Computed values

K2SbBr5 in No. 5 was studied in HSE06 hybrid DFT, where its calculated smallest direct gap equals 2.221 eV and its hole mass (harmonic mean over directions) equals 0.886 m_e. A sheet of HfPt4S4Se6 in No. 8 (2-layer stack) was studied in r²SCAN+D3(BJ), where its calculated smallest direct gap equals 0.900 eV. The (110) surface of Sn5S6 in No. 12 (11.8 Å thick) was studied in SOGGA (remark: doubtful: the cells may differ in a second way, such as a distortion that only some of them made, so their differences needn't come from the stated change), where its calculated smallest direct gap equals 0.922 eV. BaPdO3 in No. 186 was studied in HISS, where its calculated smallest direct gap equals 4.569 eV. Within HSE12s, a sheet of NbOBr2 in No. 2 (layer number N = 1) is found to have a calculated smallest direct gap of 2.074 eV. GaAl2N3 in No. 9 was studied in r2SCAN meta-GGA, where its calculated smallest direct gap equals 3.859 eV. Experimentally, GaAl2N3 (alloy, P63mc) has a band gap of 4.87 eV (film, optical transmittance and reflectance). Within r²SCAN+rVV10, GaPbIO6 in No. 149 is found to have a calculated smallest direct gap of 2.627 eV. The (100) surface of BaAl2S4 in No. 125 (3.8 Å thick) was studied in HISS+SOC, where its calculated smallest direct gap equals 4.414 eV. When bulk BaAl2S4 (cubic, Pa-3) is measured, the band gap is 4.1 eV. The (001) surface of BaSnF6 in No. 225 (13.6 Å thick) was studied in HSE06 hybrid DFT, where its calculated smallest direct gap equals 7.514 eV. Within HSE06 hybrid DFT, the (110) surface of KVCl6 in F-43m (10.2 Å film) is found to have a calculated smallest direct gap of 2.044 eV. The (10-10) surface of Rb2CdSnCl6 in R-3 (4.4 Å film) was studied in DFT (PBEsol), where its calculated smallest direct gap equals 3.744 eV. Within HSE06 hybrid DFT, the (100) surface of AgCuIn2Te4 in No. 121 (9.5 Å thick) is found to have a calculated smallest direct gap of 1.041 eV. Within HSE06 hybrid DFT, the (11-20) surface of CdZnSe2 in No. 160 (10.3 Å thick) is found to have a calculated smallest direct gap of 2.381 eV. In experiments on bulk CdZnSe2 (alloy, F-43m), the band gap is 2.1 eV (experimental value quoted from Adachi's 2009 compilation). The (10-10) surface of InSbSe2 in No. 166 (12.0 Å thick) was studied in HSE06 hybrid DFT, where its calculated smallest direct gap equals 0.492 eV. Within HSE06 hybrid DFT, the (100) surface of Cu2InAlTe4 in No. 82 (9.1 Å thick) is found to have a calculated smallest direct gap of 1.769 eV. The (100) surface of RbIO2F2 in Pca21 (8.4 Å film) was studied in HSE06 hybrid DFT, where its calculated smallest direct gap equals 5.706 eV. Within HSE06 hybrid DFT, SrBiF5 in No. 15 is found to have a calculated smallest direct gap of 6.011 eV. The (001) surface of SnS in No. 19 (8.3 Å thick) was studied in HSE06 hybrid DFT, where its calculated smallest direct gap equals 2.084 eV. Measurements on bulk SnS (orthorhombic, Pnma) find a smallest direct gap of 1.3 eV. The (100) surface of Ag2HgGeSe4 in I-42m (11.8 Å film) was studied in HISS+SOC, where its calculated smallest direct gap equals 1.895 eV. Within r²SCAN+rVV10, the (010) surface of In4NP2As in No. 8 (10.1 Å thick) is found to have a calculated smallest direct gap of 0.803 eV. A (100) film of Fr4OCl2 (approximately 14 Å thick, indexed in the unit cell of the ordered structure) was studied in HSE06 hybrid DFT, where its calculated smallest direct gap equals 1.338 eV. Within HSE06 hybrid DFT, the (110) surface of Pb5SSe4 in No. 87 (13.6 Å thick) is found to have a calculated smallest direct gap of 1.520 eV. Hf2Pt2S3Se5 in Cm was studied in optB88-vdW, where its calculated smallest direct gap equals 0.570 eV. Within HSEsol, the (100) surface of In2AlNAs2 in I-4m2 (5.9 Å film) is found to have a calculated smallest direct gap of 0.568 eV. The (10-10) surface of SrSiV2O8 in No. 147 (4.6 Å thick) was studied in HSE06 hybrid DFT, where its calculated smallest direct gap equals 3.705 eV. Within HSE06 hybrid DFT, the (111) surface of Ca2RuH6 in No. 225 (4.1 Å thick) is found to have a calculated smallest direct gap of 3.803 eV. Within HSE06 hybrid DFT, the (100) surface of B2NP in P-4m2 (10.1 Å film) is found to have a calculated smallest direct gap of 1.547 eV. The (110) surface of Na2HgSe2 in I4/mmm (9.0 Å film) was studied in r2SCAN meta-GGA, where its calculated smallest direct gap equals 1.948 eV. RaPo3 in No. 127 was studied in r2SCAN meta-GGA, where its calculated smallest direct gap equals 1.021 eV. Within r2SCAN meta-GGA, the (110) surface of monoclinic AlNbO4 (3.6 Å thick) is found to have a calculated smallest direct gap of 4.392 eV. Within rVV10, a sheet of In2SeS in No. 31 (layer number N = 1) is found to have a calculated smallest direct gap of 1.517 eV. RbLiPdF6 in No. 149 was studied in r2SCAN meta-GGA, where its calculated smallest direct gap equals 2.855 eV.